We ran HSE06 hybrid DFT on RbTlCuAuI4 [C2] (uniaxial strain ε = +1% along [100]) and found that its volume is 43 Å³ per atom.

When Be3ZnSe4 [P-43m] (external pressure of 2.5 GPa) is calculated with PET-OMat-S (machine-learned potential), the volume is 18 Å³ per atom.

We ran HSE06 hybrid DFT on PtIrSi [P4/nmm] and found that its volume is 15 Å³ per atom.

We ran OFR2 on vacancy-ordered double perovskite K2RuBr6 and found that its volume is 29 Å³ per atom.

We ran optPBE-vdW on indium antimonide-IV [Cmcm] and found that its volume is 30 Å³ per atom. In the lab, InSb (F-43m) shows a volume of 33.98 Å³/atom (diffraction).

We ran DFT (PBEsol) on SrIrGe2 [R-3m] (+2.25% isotropic strain within the (0001) plane) and found that its volume is 21 Å³ per atom.

We ran PET-MAD-S 1.6 (machine-learned potential) on D022 TaPd3 [I4/mmm] (uniaxial strain ε = +2.4% along [100]) and found that its volume is 15 Å³ per atom. As measured, unstrained TaPd3 (I4/mmm) has a volume of 15.01 Å³/atom (diffraction).

When Y3AgAl3Si2 [P-62m] is calculated with MS-PBEl, the volume is 20 Å³ per atom.

When Ru2CoAl4 [R-3m] is calculated with DFT (PBEsol), the volume is 14 Å³ per atom.

When Ru2GeSi [Fm-3m] is calculated with DFT (PBEsol), the volume is 13 Å³ per atom.

We ran DFT (PBEsol) on Sb2Al3N5 [I-4m2] (external pressure of 3 GPa) and found that its volume is 13 Å³ per atom.

When Mn2CSb [P6_3/mmc] is calculated with mBEEF, the volume is 13 Å³ per atom.

We ran r2SCAN meta-GGA on TiMo5Pt2 [P-4m2] and found that its volume is 16 Å³ per atom.

When 1T-titanium ditelluride [P-3m1] is calculated with rVV10, the volume is 28 Å³ per atom. When it is measured, the volume is 26.76 Å³/atom (diffraction).

We ran MACE-MPA-0 (machine-learned potential) on WPt5 [P4/mmm] and found that its volume is 16 Å³ per atom.

We ran DFT (PBEsol) on La2Se2HF [P-6m2] and found that its volume is 20 Å³ per atom.

We ran DFT (PBEsol) on In2AlGaSe4 [I-42m] and found that its volume is 25 Å³ per atom.

When ScCu4Cd [F-43m] is calculated with PET-OMAD-S (machine-learned potential), the volume is 14 Å³ per atom.

We ran DFT-LDA on La2Ge2Se [R-3m] and found that its volume is 25 Å³ per atom.

We ran MACE-MPA-0 (machine-learned potential) on sodium (Na) [Im-3m] (-0.75% isotropic strain within the (111) plane) and found that its volume is 36 Å³ per atom. As measured, unstrained Na (Im-3m) has a volume of 39.49 Å³/atom (293 K, diffraction).

We ran DFT (PBEsol) on PbGe3Si2N8 [R-3m] and found that its volume is 10 Å³ per atom.

When NiCuAl2 [P4/mmm] is calculated with AM05, the volume is 12 Å³ per atom.

When rubidium hexafluorotitanate (Rb2TiF6) [Fm-3m] is calculated with r2SCAN meta-GGA, the volume is 17 Å³ per atom.

We ran PET-OMAD-S (machine-learned potential) on Ga3AlB3N7 [R3m] (external pressure of 12 GPa) and found that its volume is 8 Å³ per atom.

We ran GFN1-xTB (tight binding) on Nb7Pt [P4/mmm] and found that its volume is 18 Å³ per atom.

When RhCu2Ga [P4/mmm] is calculated with HSE06 hybrid DFT, the volume is 13 Å³ per atom.

We ran r2SCAN meta-GGA on Zr4V3CrGe4 [C2/m] and found that its volume is 17 Å³ per atom.

We ran r2SCAN meta-GGA on Ag2Al2STeSe2 [C2] (-0.5% isotropic strain within the (001) plane) and found that its volume is 25 Å³ per atom.

We ran HSE06 hybrid DFT on RbMgH2F [P4/mmm] (uniaxial strain ε = +2.25% along [110]) and found that its volume is 14 Å³ per atom.

We ran PET-MAD-S 1.6 (machine-learned potential) on Ba4CuAu [P2/m] and found that its volume is 41 Å³ per atom.

When MgScInS4 [Imma] is calculated with r2SCAN meta-GGA, the volume is 22 Å³ per atom.

When BeCN2 [I-42d] is calculated with rMS-RPBEl, the volume is 10 Å³ per atom.